| Crystal | Symmetry | Case | Functional | Remark | Result | lab value |
|---|---|---|---|---|---|---|
| CaMgO6Si2 diopside | - | Bi_Mg, site fraction 1/4 | PBE+D3 | - | theoretical largest energy gap near the Fermi level 3.679 eV; theoretical highest occupied to lowest unoccupied eigenvalue gap 0.484 eV | - |
| AlAs2In | Ima2 | neutral v_Al (site 2 of 2), simulation box of 32 atoms | PBE+D3(BJ) | - | theoretical largest energy gap near the Fermi level 0.469 eV; theoretical highest occupied to lowest unoccupied eigenvalue gap 0.000 eV | - |
| NaGaSi2O6 | C2/c | Sb substituting for Si, 12.5% Sb | DFT-PBE | - | theoretical largest energy gap near the Fermi level 2.054 eV; theoretical highest occupied to lowest unoccupied eigenvalue gap 0.165 eV | - |
| F4IK | Fmmm | - | DFT-PBEsol | - | theoretical largest energy gap near the Fermi level 2.801 eV; theoretical highest occupied to lowest unoccupied eigenvalue gap 2.801 eV | - |
| Al3BN4 | Cmc21 | neutral Al_i, simulation box of 32 atoms | hybrid DFT (HSE06) | - | theoretical largest energy gap near the Fermi level 1.583 eV; theoretical highest occupied to lowest unoccupied eigenvalue gap 1.313 eV; M_tot per cell 1 μB; highest spin moment of any atom 0.155 μB | - |
| CdMgO4Zn2 | P3m1 | neutral v_Mg, simulation box of 32 atoms | PBE0 | - | theoretical largest energy gap near the Fermi level 1.194 eV; theoretical highest occupied to lowest unoccupied eigenvalue gap 0.000 eV; M_tot per cell 1.999 μB; highest spin moment of any atom 0.405 μB | - |
| S | P3221 | - | hybrid DFT (HSE06) | - | theoretical largest energy gap near the Fermi level 3.550 eV; theoretical highest occupied to lowest unoccupied eigenvalue gap 3.550 eV | S (Fddd): band gap = 2.5 eV |
| Sc4In3N7 | C2/m | Pb substituting for In (site 1 of 2), 16.7% Pb | revTPSS | - | theoretical largest energy gap near the Fermi level 1.008 eV; theoretical highest occupied to lowest unoccupied eigenvalue gap 0.000 eV | - |
| Rh2O3(II)-type In2O3 | - | - | HSE06@PBE | - | theoretical largest energy gap near the Fermi level 2.416 eV; theoretical highest occupied to lowest unoccupied eigenvalue gap 2.416 eV | In2O3 (Ia-3): band gap = 2.61 eV |
| PbFBr | P4/nmm | S substituting for Br, 1 in 8 | PBE0@PBE | - | theoretical largest energy gap near the Fermi level 2.050 eV; theoretical highest occupied to lowest unoccupied eigenvalue gap 1.931 eV; M_tot per cell 1 μB; highest spin moment of any atom 0.400 μB | - |
| InN3ScY | P21/m | - | DFT-PBE | - | theoretical largest energy gap near the Fermi level 0.930 eV; theoretical highest occupied to lowest unoccupied eigenvalue gap 0.930 eV | - |
| Mg2O5Zn3 | Imm2 | N_O (next to 3 Mg and 1 Zn), 20% N-doped | DFT (r2SCAN) | doubtful | theoretical largest energy gap near the Fermi level 0.603 eV | Zn0.6Mg0.4O (alloy, wurtzite, P63mc): optical gap = 4.35 eV (film, 298 K, direct-gap plot, excitonic edge, barrier layer, optical transmittance) |
| α-N4Si3 | - | Sb_Si (site 2 of 2), site fraction 1/12 | mBJ | - | theoretical largest energy gap near the Fermi level 1.990 eV; theoretical highest occupied to lowest unoccupied eigenvalue gap 0.950 eV | undoped N4Si3 (P31c): optical gap = 5.6 eV (powder, diffuse reflectance edge) |
| Ge2HfO8Zr | I-4 | Bi_Ge (site 2 of 2), site fraction 1/4 | DFT-PBE | - | theoretical largest energy gap near the Fermi level 2.167 eV; theoretical highest occupied to lowest unoccupied eigenvalue gap 0.000 eV | - |
| BeBr2 | Ibam | neutral v_Br, simulation box of 30 atoms | HSE06@PBE | doubtful | theoretical largest energy gap near the Fermi level 2.521 eV | - |
| cubic perovskite BaO3Sn | - | - | PBE+D3 | - | theoretical largest energy gap near the Fermi level 1.261 eV; theoretical highest occupied to lowest unoccupied eigenvalue gap 1.261 eV | band gap = 3.17 eV (cubic perovskite, single crystal, 5 K, optical absorption) |
| WSeTe | P-6m2 | Nb substituting for W (next to 6 Te), 1 in 8 | PBE+D3(BJ) | - | theoretical largest energy gap near the Fermi level 0.471 eV; theoretical highest occupied to lowest unoccupied eigenvalue gap 0.000 eV | - |
| LiH2N | P42/ncm | - | PBE+D2 | - | theoretical largest energy gap near the Fermi level 3.457 eV; theoretical highest occupied to lowest unoccupied eigenvalue gap 3.457 eV | - |
| GeHfO4 | Cmmm | - | LAK | - | theoretical largest energy gap near the Fermi level 2.676 eV; theoretical highest occupied to lowest unoccupied eigenvalue gap 2.676 eV | - |
| HfO4Zr | P21/m | neutral v_O (site 2 of 4), simulation box of 24 atoms | HSE06@PBE | - | theoretical largest energy gap near the Fermi level 3.426 eV; theoretical highest occupied to lowest unoccupied eigenvalue gap 2.115 eV | - |
| C5GeSi4 | P3m1 | - | AM05 | - | theoretical largest energy gap near the Fermi level 1.260 eV; theoretical highest occupied to lowest unoccupied eigenvalue gap 1.260 eV | - |
| CaCrF4 | I4/mcm | H_F, site fraction 1/16 | hybrid DFT (HSE06) | - | theoretical largest energy gap near the Fermi level 4.575 eV; theoretical highest occupied to lowest unoccupied eigenvalue gap 4.575 eV; M_tot per cell 16 μB; highest spin moment of any atom 3.738 μB | - |
| SnPtS4 | P3m1 | - | DFT-PBE | - | theoretical largest energy gap near the Fermi level 0.668 eV; theoretical highest occupied to lowest unoccupied eigenvalue gap 0.668 eV | - |
| Ge5SiN8 | I-4 | - | revPBE+D3(BJ) | - | theoretical largest energy gap near the Fermi level 1.958 eV; theoretical highest occupied to lowest unoccupied eigenvalue gap 1.958 eV | - |